## LaIrNbO6 in P-31c, trigonal
MS-B86bl results
largest local magnetic moment (spin contribution): 0.634 Bohr magnetons

## NdNbO4 in I41/a
HSE06 results
largest local magnetic moment (spin contribution): 2.820 Bohr magnetons

## monoclinic FeNbO4 in P2/c, monoclinic, -1% biaxial strain in the (001) plane
PBEsol results
largest local magnetic moment (spin contribution): 3.961 Bohr magnetons
energy relative to the unstrained structure: 2.281 meV per atom
mean in-plane stress σ_∥ (positive = tensile): -3.142 GPa

## spinel CdCr2Se4 in Fd-3m
BLYP results
largest local magnetic moment (spin contribution): 3.125 Bohr magnetons

## Ba3NiO4 in R-3c, +2% uniaxial strain along [0001]
PBEsol results
largest local magnetic moment (spin contribution): 1.243 Bohr magnetons
energy relative to the unstrained structure: 1.626 meV per atom
uniaxial stress (+ tensile, − compressive): 1.596 GPa

## MnBO3 in R-3c, rhombohedral, on the lattice of YbBO3
r2SCAN results
largest local magnetic moment (spin contribution): 4.141 Bohr magnetons

## SmBi2O4Cl in P4/mmm, tetragonal
r2SCAN results
remark: doubtful: the cell isn't fully relaxed
largest local magnetic moment (spin contribution): 4.958 Bohr magnetons

## Co2PdSiO4 in Fmm2, orthorhombic, -3% biaxial strain in the (001) plane
LDA+U results
largest local magnetic moment (spin contribution): 2.584 Bohr magnetons

## PuO2 in I41/amd, tetragonal
HSE06 results
largest local magnetic moment (spin contribution): 4.105 Bohr magnetons

## MgCdCoAs2O8 in P1, triclinic, +1.6% biaxial strain in the (001) plane
PBEsol results
largest local magnetic moment (spin contribution): 2.577 Bohr magnetons
energy relative to the unstrained structure: 2.739 meV per atom
mean in-plane stress σ_∥ (positive = tensile): 2.412 GPa

## BaMnSb2 in P4/nmm
HSE06 results
largest local magnetic moment (spin contribution): 4.488 Bohr magnetons
experiment: BaMnSb2 (I4/mmm): ordered moment = 3.95 μB (for Mn, at 4 K, by neutron diffraction, on a single crystal)

## Mn2GeBr6 in P-31c, trigonal
LDA results
largest local magnetic moment (spin contribution): 4.260 Bohr magnetons

## PbMoF6 in P312, trigonal
LDA results
largest local magnetic moment (spin contribution): 1.580 Bohr magnetons
relative total energy (R-3m phase taken as zero): 51.06 meV per atom

## Na2MnF4 in Fmmm, orthorhombic
PBEsol results
largest local magnetic moment (spin contribution): 4.364 Bohr magnetons

## KNaPuCl6 in Cm, +3% biaxial strain in the (001) plane
PBEsol+SOC results
largest local magnetic moment (spin contribution): 3.838 Bohr magnetons
maximum absolute site-resolved orbital moment m_orb: 2.980 Bohr magnetons

## CdCrSi4O10 in P4/ncc, tetragonal, on the lattice of MgCrSi4O10
vdW-DF-cx results
largest local magnetic moment (spin contribution): 3.596 Bohr magnetons

## Cs2NaVI6 in P-3m1, +4.5% shear strain between [1-100] and [0001]
r2SCAN results
largest local magnetic moment (spin contribution): 2.049 Bohr magnetons
energy relative to the unstrained structure: 0.310 meV per atom
τ_shear: 0.056 GPa

## Na3Eu3Sb2Bi in P-62m
PBEsol results
largest local magnetic moment (spin contribution): 6.643 Bohr magnetons

## FeCoC in P2/m, monoclinic, spins up-up-down-down
WC results
largest local magnetic moment (spin contribution): 1.629 Bohr magnetons
energy referenced to the calculation started from parallel spins: 35.15 meV per Fe atom

## TiCl3, nanosheet, +2% uniaxial strain along a shortest lattice vector
r2SCAN results
largest local magnetic moment (spin contribution): 0.886 Bohr magnetons
energy relative to the unstrained structure: 14.20 meV per atom
in-plane uniaxial stress (+ tensile, − compressive): 1.064 N/m

## CrPtF6 in P-1, triclinic, spins alternating (010) planes
HSE06 results
largest local magnetic moment (spin contribution): 2.486 Bohr magnetons

## Gd3NbO7 in C2221, orthorhombic, +1.5% shear strain between [010] and [100]
HSE06 results
largest local magnetic moment (spin contribution): 6.845 Bohr magnetons

## C6H15Cl3CuN2O in Pna21, orthorhombic
r2SCAN+D3(BJ) results
largest local magnetic moment (spin contribution): 0.635 Bohr magnetons

## GdAgO2 in P63/mmc, hexagonal
r2SCANh results
largest local magnetic moment (spin contribution): 6.771 Bohr magnetons